Computed values

1. wurtzite indium nitride, -0.75% biaxial strain in the (10-10) plane: DFT (PBEsol) volume 15 Å³/atom; vs experiment: unstrained InN (P63mc): volume = 15.39 Å³/atom (diffraction)
2. Mg6O5S (P2/m, No. 10), -2.25% uniaxial strain along [010]: DFT (PBEsol) volume 11 Å³/atom
3. ordered In0.5Al0.5N (P3m1, No. 156): PBE+D3 volume 13 Å³/atom
4. Ti3Pt2CuAl6 (Imm2, No. 44), +2% biaxial strain in the (010) plane: EAM (force field) volume 16 Å³/atom
5. AgCuIn4 (I422): MACE-MPA-0 (machine-learned potential) volume 22 Å³/atom
6. t-zirconia, at 3 GPa: rigid-ion Morse (force field) (remark: doubtful) volume 11 Å³/atom; vs experiment: ZrO2 (P42/nmc) at ambient pressure: volume = 11.13 Å³/atom (diffraction)
7. CdCoO2 (P4/mmm, No. 123): DFT (PBE) (remark: not the ground state) volume 12 Å³/atom
8. zinc-blende ZnS (F-43m), +1% biaxial strain in the (001) plane: CHGNet 0.3.0 (machine-learned potential) volume 20 Å³/atom; vs experiment: unstrained ZnS (F-43m): volume = 19.78 Å³/atom (diffraction)
9. YSc2In2N5 (R-3m, No. 166): DFT (PBEsol) volume 12 Å³/atom
10. Ag6ZnSn (Pmm2, No. 25), at 5 GPa: DFT (r2SCAN) volume 17 Å³/atom
11. Si2CGe (P-4m2, No. 115), -1% uniaxial strain along [110]: DFT (PBEsol) volume 15 Å³/atom
12. Li2Ni3O3F2 (I4/mmm, No. 139): PBE+U volume 9 Å³/atom